Simulation summary

According to DFT (PBEsol), Ni5Au2Rh4 (P-1, No. 2) (on the lattice of Co2Rh4Ni5) has an average nearest-neighbour interatomic distance of 2.484 Å and an Au-site bond length averaged over the 12 nearest neighbours of 2.568 Å.

According to rVV10, discandium carbide (P-3m1, No. 164) (-2.25% biaxial strain in the (0001) plane) has a calculated energy gap of 0.0 eV.

According to DFT (r2SCAN), Ni4PdMn3 (I4/mmm, No. 139) has a density of states N(E) averaged over approximately EF ± 0.2 eV of 0.624 states/eV per atom, a spin polarisation of the electronic states near the Fermi level of -18.51 % and a largest local spin magnetic moment μ_spin of 3.786 Bohr magnetons.

At the DFT (PBEsol) level, Y2Cr2C3 (C2/m) (+1% biaxial strain in the (001) plane) shows a density of states N(E) averaged over approximately EF ± 0.2 eV of 0.664 states/eV per atom, a ΔE vs. the undeformed cell of 2.284 meV/atom and an average in-plane normal stress (+ tensile, − compressive) of 2.691 GPa.

At the DFT (PBEsol) level, Cd3Pu (Pm-3m, No. 221) (remark: not the ground state) shows a volume of 24 Å3/atom.

According to DD-RSH-CAM, NaSrPbNbO6 (F-43m) has a calculated min. direct gap of 4.492 eV.

At the SevenNet-0 (machine-learned potential) level, Rb4Ta3NbO12 (Im-3m) (remark: without LO-TO splitting) shows a highest Γ-point phonon frequency of 811 cm-1.

At the DFT (r2SCAN) level, Al2Cu3Co (P4mm, No. 99) (remark: doubtful: it includes the strain energy of another functional's geometry) shows a formation energy per atom of -0.2 eV atom⁻¹.

According to HSE12s, Ca3Sr3Ge10 (C2, No. 5) has a density of states N(E) averaged over approximately EF ± 0.4 eV of 0.324 states/eV per atom.

According to hybrid DFT (HSE06), HgPd5 (C2/m, No. 12) has a formation energy per atom of -0.2 eV atom⁻¹.

According to DFT (PBEsol), VNbFe4 (F-43m) (remark: doubtful; without LO-TO splitting) has a highest Γ-point phonon frequency of 358 cm-1.

At the OFR2 level, TaMo2Si2C5 (P3m1) shows a formation energy per atom of 0.1 eV atom⁻¹.

When unstrained C14H4S12 (P21) is measured, the volume is 16.21 Å³/atom (210 K, diffraction). According to PET-MAD-S 1.6+D3(BJ) (machine-learned potential), C14H4S12 (P21, No. 4) (-2.4% uniaxial strain along [100]) has a volume of 15 Å3/atom.

According to hybrid DFT (HSE06), AgInSeTe (R3m) (-1.2% biaxial strain in the (0001) plane) has a density of states N(E) averaged over approximately EF ± 0.2 eV of 0.164 states/eV per atom and an average Fermi velocity of 4.005 10⁵ m/s.

At the hybrid DFT (HSE06) level, TaGaPb4O8 (Cmmm, No. 65) (at 2 GPa) shows a calculated min. direct gap of 2.683 eV.

According to DFT-LDA, Al4CuRh (C2/m, No. 12) has a density of states N(E) averaged over approximately EF ± 0.2 eV of 0.292 states/eV per atom.

At the DFT (PBEsol) level, AlGd3O (P-4m2, No. 115) (at 1.5 GPa) shows a magnetic moment per atom of 0.0 μB per atom.

According to DFT (PBEsol), Fe4CoAl2 (R-3m) (at 2 GPa) has a magnetic moment per atom of 1.1 μB per atom.

According to DFT (r2SCAN), Al4PNSb2 (I-42m, No. 121) has a volume of 21 Å3/atom.

At the hybrid DFT (HSE06) level, Al3Ag4MgCa2 (P-4m2, No. 115) shows a density of states N(E) averaged over approximately EF ± 0.2 eV of 0.404 states/eV per atom.

According to PET-OMAD-S (machine-learned potential), Mo2Ru2Nb3 (R-3m, No. 166) has a bulk modulus B0 of 227 GPa.

At the PET-MAD-S 1.6 (machine-learned potential) level, Ga2Pt2ScMg (P-3m1, No. 164) shows a c44 of 35.12 GPa, a Poisson's ratio νH in the Hill approximation of 0.324, a longitudinal sound speed in the polycrystalline material of 4.148 km/s, an aggregate shear-wave velocity VS of 2.116 km/s and a ΘD (elastic) of 276.9 K.

At the PET-OMAD-S (machine-learned potential) level, W5Nb4 (P-3m1, No. 164) (remark: without LO-TO splitting) shows a highest Γ-point phonon frequency of 228 cm-1.

At the hybrid DFT (HSE06) level, HfMn2TeO8 (Cmmm, No. 65) (spins alternating (001) planes) shows a calculated energy gap of 2.7 eV.